{"compound": "Al5Co", "space_group": "P2/m", "method": "PET-OMat-S (machine-learned potential)", "lowest optical phonon at the zone centre (negative if imaginary) [cm⁻¹]": 98.88}
{"compound": "Nb2Cu", "space_group": "P4/mmm", "method": "DFT-PBE", "density [g/cm³]": 7.599, "mean distance to the nearest neighbour [Å]": 2.606, "lattice constant a [Å]": 4.215, "lattice constant c [Å]": 3.067, "mean distance from the Nb site to its 4 nearest neighbours [Å]": 2.606}
{"compound": "CoCu2Ni2", "space_group": "R3m", "system": "(0001) in-plane biaxial strain of +1%", "method": "SevenNet-l3i5 (machine-learned potential)", "energy relative to the unstrained cell [meV/atom]": 2.463, "mean in-plane stress, positive in tension [GPa]": 3.406}
{"compound": "Ge3Si3N8", "space_group": "Pm", "method": "DFT-PBE", "mean electron effective mass [electron masses]": 0.37}
{"compound": "AgCu2Sb", "space_group": "F-43m", "system": "6 GPa", "method": "SCAN", "density of states within about 0.2 eV of the Fermi level [states/eV per atom]": 0.273, "mean Fermi velocity [10⁵ m/s]": 6.288}
{"compound": "BaO6PbSn2", "space_group": "Amm2", "method": "MACE-MPA-0 (machine-learned potential)", "formation energy [eV per atom]": -1.93}
{"compound": "3C-silicon carbide", "method": "PW91", "mean electron effective mass [electron masses]": 0.29, "experiment": "electron mass 0.31 m_e (zincblende)"}
{"compound": "Au2Y", "space_group": "P6/mmm", "system": "3 GPa", "method": "WC", "remark": "doubtful", "mean Fermi velocity [10⁵ m/s]": 5.275}
{"compound": "LaPb3", "space_group": "Pm-3m", "method": "DFT-PBEsol", "shear modulus (Hill average) [GPa]": 24.38, "Young's modulus (Hill average) [GPa]": 63.85, "elastic constant C11 [GPa]": 77.21, "elastic constant C12 [GPa]": 45.21, "elastic constant C44 [GPa]": 32.33, "Poisson's ratio (Hill average)": 0.309}
{"compound": "Mn9CdZn2O16", "space_group": "C2", "method": "DFT-r2SCAN", "largest spin moment on one atom [μB]": 4.420}
{"compound": "Al8S2Se3Te3", "space_group": "P3m1", "method": "vdW-DF-cx", "hole mass (harmonic mean over directions) [m_e]": 0.327}
{"compound": "InNa3Se2", "space_group": "Pmmm", "method": "DFT (LDA)", "volume [Å³ per atom]": 29.2}
{"compound": "iron selenide", "space_group": "Cmme", "system": "4 GPa", "method": "DFT-r2SCAN", "density of states within about 0.4 eV of the Fermi level [states/eV per atom]": 0.444, "largest spin moment on one atom [μB]": 2.521}
{"compound": "magnesium oxide", "system": "-1.6% axial strain in the [111] direction", "method": "DFT (LDA)", "static dielectric constant": 9.1, "experiment": "unstrained MgO (cubic, Fm-3m): static permittivity 9.6"}
{"compound": "gallium antimonide", "method": "SCAN", "volume [Å³ per atom]": 28.8}
{"compound": "Pb2HfTiO6", "space_group": "I4/m", "method": "DFT-PBEsol", "lowest optical phonon at the zone centre (negative if imaginary) [cm⁻¹]": -63.11, "mean electronic relative permittivity": 7.437, "long-wavelength refractive index (mean over directions)": 2.727, "birefringence (extraordinary less ordinary index)": 0.018}
{"compound": "Cu6SnSi", "space_group": "Pmm2", "method": "PET-OMAD-S (machine-learned potential)", "formation energy [eV per atom]": -0.05}
{"compound": "copper thiochromite", "space_group": "C2/m", "method": "DFT-PBEsol", "remark": "not the ground state", "net magnetic moment [μB per atom]": 0.30, "experiment": "CuCr2S4 (spinel, Fd-3m): saturation moment per atom 0.71 μB"}
{"compound": "ordered Sn0.125Ge0.125Si0.75", "space_group": "R3m", "method": "DFT-PBEsol", "remark": "without LO-TO splitting", "highest zone-center phonon frequency [cm⁻¹]": 473}
{"compound": "Li2PdIn", "space_group": "F-43m", "system": "+1% uniaxial strain along [111]", "method": "DFT-PBE", "lattice constant a [Å]": 6.419, "density [g/cm³]": 5.905, "mean distance to the nearest neighbour [Å]": 2.770, "shortest distance from Pd to its first shell of neighbours [Å]": 2.768, "longest distance from Pd to its first shell of neighbours [Å]": 2.813, "mean transverse strain [%]": -0.249}
{"compound": "ordered AlSe0.5S0.5", "system": "free-standing 2D crystal, isotropic in-plane strain of -2%", "method": "DFT-PBE", "remark": "doubtful", "mean electron effective mass [electron masses]": 0.52}
{"compound": "GdB6", "space_group": "Pm-3m", "system": "at 2.5 GPa", "method": "SCAN", "largest spin moment on one atom [μB]": 6.784, "experiment": "GdB6 (Pm-3m) at ambient pressure: ordered moment 6.9 μB (for Gd, by neutron diffraction)"}
{"compound": "MoSi4Ti2W", "space_group": "Pmm2", "method": "DFT-PBEsol", "lowest optical phonon at the zone centre (negative if imaginary) [cm⁻¹]": 111.3}
{"compound": "Sn3Si5", "space_group": "R3m", "method": "SevenNet-0 (machine-learned potential)", "shear modulus (Hill average) [GPa]": 19.48, "Young's modulus (Hill average) [GPa]": 52.63, "elastic constant C11 [GPa]": 86.38, "elastic constant C12 [GPa]": 48.67, "elastic constant C13 [GPa]": 42.11, "elastic constant C33 [GPa]": 91.07}
{"compound": "In2Ge2O7", "space_group": "Fd-3m", "system": "at 6 GPa", "method": "DFT-PBEsol", "lattice constant a [Å]": 9.680, "density [g/cm³]": 7.131, "mean distance to the nearest neighbour [Å]": 1.937, "shortest distance from Ge to its first shell of neighbours [Å]": 1.877, "longest distance from Ge to its first shell of neighbours [Å]": 1.877, "change in volume [%]": -2.616}
{"compound": "LiFeAs2O7", "space_group": "C2", "system": "on the lattice of LiScAs2O7", "method": "DFT-PBEsol", "remark": "doubtful", "calculated band gap [eV]": 0.73}
{"compound": "GeN4Sn2Zn", "space_group": "I-4", "system": "(001) in-plane biaxial strain of -2.4%", "method": "CHGNet 0.3.0 (machine-learned potential)", "volume [Å³ per atom]": 14.1}
{"compound": "BaSe2Zn", "space_group": "P3m1", "system": "2 GPa", "method": "DFT-PBE", "volume [Å³ per atom]": 32.4}
{"compound": "ordered Ge0.75Si0.25O2", "space_group": "C2", "system": "+1% axial strain in the [100] direction", "method": "DFT-PBE", "mean electron effective mass [electron masses]": 0.52}
{"compound": "SnSi3C2Ge2", "space_group": "Pm", "method": "GFN1-xTB (tight binding)", "volume [Å³ per atom]": 16.3}
{"compound": "lithium oxide", "space_group": "Pn-3m", "method": "SevenNet-0 (machine-learned potential)", "lowest optical phonon at the zone centre (negative if imaginary) [cm⁻¹]": -76.78}
{"compound": "CN2Nb2Ti", "space_group": "Imm2", "system": "+2.25% axial strain in the [001] direction", "method": "DFT-PBEsol", "lattice constant a [Å]": 3.039, "lattice constant b [Å]": 4.322, "lattice constant c [Å]": 9.509, "density [g/cm³]": 7.277, "mean distance to the nearest neighbour [Å]": 2.142, "shortest distance from Nb to its first shell of neighbours [Å]": 2.163}